First-principles data

1. Au3In4Sn2 [P-3m1], +2.25% uniaxial strain along [0001]: r2SCAN volume per atom 24.4 Å^3/atom
2. RuCuGa6 [P-6m2, #187]: PBEsol volume per atom 15.6 Å^3/atom
3. CuBiTeSe [Pmc21], +3% biaxial strain in the (100) plane: revPBE volume per atom 32.4 Å^3/atom
4. zinc-blende GaBi [F-43m], -0.8% uniaxial strain along [001]: PET-OMat-S (machine-learned potential) volume per atom 33.8 Å^3/atom
5. rock-salt SrS [Fm-3m]: PBE+D3 volume per atom 27.1 Å^3/atom; vs experiment: volume 27.27 Å³/atom (diffraction)
6. ZrCrN2 [P-3m1, #164]: PET-OMat-S (machine-learned potential) (remark: not the ground state) volume per atom 10.9 Å^3/atom
7. ordered Si0.5Sn0.5 [P6_3mc, #186], at p = 2 GPa: GFN1-xTB (tight binding) volume per atom 26.7 Å^3/atom
8. LaPd2P2 [I4/mmm, #139]: r2SCAN volume per atom 17.6 Å^3/atom
9. ReIrCu2N6 [R-3, #148]: PBEsol volume per atom 10.1 Å^3/atom
10. MgPbGe2N4 [Cm]: PBE+D3 volume per atom 14.4 Å^3/atom
11. TaWC2 [R-3m, #166], uniaxial [0001] strain of +3.6%: PET-OMat-S (machine-learned potential) volume per atom 11.0 Å^3/atom
12. PbMgS2 [P3m1]: PET-OMat-S (machine-learned potential) volume per atom 28.9 Å^3/atom
13. MnFe2Pd3 [P4/mmm]: PBE volume per atom 14.3 Å^3/atom
14. MnHgSe2 [Cm], +2% uniaxial strain along [001]: PBE volume per atom 27.7 Å^3/atom
15. Mg2GaVP4 [I-4, #82], (100)-plane biaxial strain: -1%: optB88-vdW volume per atom 22.6 Å^3/atom
16. HfSnGe2O8 [I-4]: SevenNet-l3i5 (machine-learned potential) volume per atom 10.7 Å^3/atom
17. AgHgBiS3 [Cc, #9]: PET-OMAD-S (machine-learned potential) volume per atom 22.5 Å^3/atom
18. Hf3Co3Ge2Si [P-62m, #189]: PBEsol volume per atom 14.4 Å^3/atom
19. ordered Sn0.5Si0.5C [P3m1, #156]: PBE volume per atom 13.4 Å^3/atom
20. ordered Cd0.875Hg0.125S [Cm, #8]: PBEsol volume per atom 24.9 Å^3/atom
21. SiO2 [Pccn, #56]: PBEsol volume per atom 14.0 Å^3/atom; vs experiment: SiO2 (P3121): volume 12.62 Å³/atom (diffraction)
22. MnFe2Pd3Ni6 [Pmm2, #25]: PBEsol volume per atom 11.9 Å^3/atom
23. ordered SnS1.5Te0.5 [P3m1, #156], (0001)-plane biaxial strain: +1.2%: PBE+D3(BJ) volume per atom 24.9 Å^3/atom
24. Ag3In3SnSb [Pmm2, #25], uniaxial [010] strain of -1.2%: PBEsol volume per atom 22.9 Å^3/atom
25. BaPt2 [Fd-3m, #227]: r2SCAN volume per atom 21.6 Å^3/atom
26. Na2PtC2 [P-3m1, #164]: PBE volume per atom 18.8 Å^3/atom
27. TaPtS4 [P2/m], at 3 GPa: LDA volume per atom 17.5 Å^3/atom
28. Fe4Co3Ni [Cmmm, #65], (001)-plane biaxial strain: -1.5%: LDA volume per atom 10.4 Å^3/atom
29. YTi2Si2 [P-3m1]: PBEsol volume per atom 20.2 Å^3/atom
30. InAl2AsP2 [Cm, #8]: PBE volume per atom 23.5 Å^3/atom
31. PtTiN2 [R-3m]: r2SCAN volume per atom 10.5 Å^3/atom
32. ZrS2 [Pca2_1, #29], uniaxial [100] strain of +1.5%: r2SCAN volume per atom 20.3 Å^3/atom